## vanadium niobium oxide VNbO5 (#129), -0.75% strain applied along the [100] axis
HSE06+D3(BJ) results
theoretical band gap: 2.81 eV

## yttrium chromium carbide Y2Cr2C3 (#12)
PBEsol results
theoretical band gap: 0.00 eV

## intermetallic Hf3Pt2NiAl3 (#189), +1.6% strain applied along the [0001] axis
MS-PBEl results
volume: 16.7 Å³ per atom

## CO2 (carbon dioxide) (#60)
rVV10 results
remark: doubtful
hole mass (harmonic mean over directions): 3.030 m_e

## intermetallic MoCo3 (#166)
PBEsol results
formation energy: -0.09 eV per atom
observed: MoCo3 (P63/mmc): formation enthalpy = -21.2 kJ/mol (298 K, solid-electrolyte emf data)

## hafnium iridium germanide Hf2IrGe2 (#127), lattice fixed to that of Ta2IrGe2
r²SCAN results
mean distance to the nearest neighbour: 2.515 Å
mean distance from the Hf site to its 15 nearest neighbours: 3.008 Å

## TiMoS2Se2 (#156)
HSE06+D3(BJ) results
volume: 18.5 Å³ per atom

## barium iron cobalt phosphide BaFeCoP2 (#22)
PBEsol+DMFT results
largest lasting moment of a d shell in the paramagnet: 0.188 μB
largest instantaneous moment of a d shell: 1.713 μB
mass enhancement of the quasiparticles: 1.244